DFT results

crystal	space group	case	functional	calculated VBM–CBM gap [eV]	experimental value
TiTaSi2	-	(010) slab, thickness: approx. 10 Å, indexing: ordered cell, substitution: Nb for outermost Ta	HSE06	0.0	-
HgMgSe2	P3m1	(11-20) face, slab thickness = 6.4 Å	HSE06@PBE	2.6	-
GaBa3N3	P63/m	(0001) face, slab thickness = 11.4 Å	PBEsol	0.6	-
cotunnite-type CaH2	-	-	PBE	3.0	-
PdPtSe4	P21/c	-	HSE06	0.8	-
SiO2	Cc	(010) face, slab thickness = 8.8 Å	PBE	1.7	bulk SiO2 (amorphous, fused silica): band gap = 9.0 eV (298 K)
TiH2	-	(101) slab, roughly 8 angstroms thick	PBEsol	0.0	-
Zn2CdO3	R3	-	PBE+D3(BJ)	0.2	-
AlInPAs	R3m	(11-20) face, slab thickness = 6.2 Å	HSE06	1.1	-
monoclinic HfO2	P21/c	-	LAK	4.8	band gap = 6.0 eV (monoclinic, approximate)
AlGaN2	R3m	(11-20) face, slab thickness = 9.4 Å	HSE06@PBE	3.3	-
Sb3GaS4Te2	-	ultrathin sheet	HSE06	1.1	-
Pb5S2Se2Te	R-3m	(11-20) face, slab thickness = 6.5 Å	PBE	0.0	-
Bi2Sb2Se3Te3	Cm	-	PBE+D3(BJ)	0.2	-
alpha-cristobalite GeO2	P41212	-	PBE0@PBE	6.1	GeO2 (rutile, P42/mnm): band gap = 4.68 eV
wurtzite CdTe	-	(10-10) face, slab thickness = 15.9 Å	HSE06@PBE	1.9	CdTe (P63mc): band gap = 1.47 eV (film, UV-Vis absorption)
GaInO3	R-3	-	HSE06@PBE	3.5	GaInO3 (β-Ga2O3 type, C2/m): band gap = 3.3 eV (approximate)
AlGaAs2	Cm	(010) surface, 17.9 Å film	HSE06@PBE	1.9	-
AlSc3N4	I4/mmm	(100) face, slab thickness = 8.8 Å	r2SCAN	0.9	-
Mg4SiGe	R-3m	(11-20) face, slab thickness = 9.0 Å	HSE06@PBE	0.9	-
Al4Ga3InP6As2	Pm	-	HSE06@PBE	1.9	-
GaIn3P4	P-43m	-	PBEsol	0.8	In0.75Ga0.25P (P63mc): band gap = 1.6 eV (nanostructure, 10 K, photoluminescence assigned to band-to-band emission)
SnCdNa2Te4	I-42m	(100) face, slab thickness = 8.2 Å	LDA	1.0	-
BiAu3	Pmmn	-	PBE+D4	0.0	-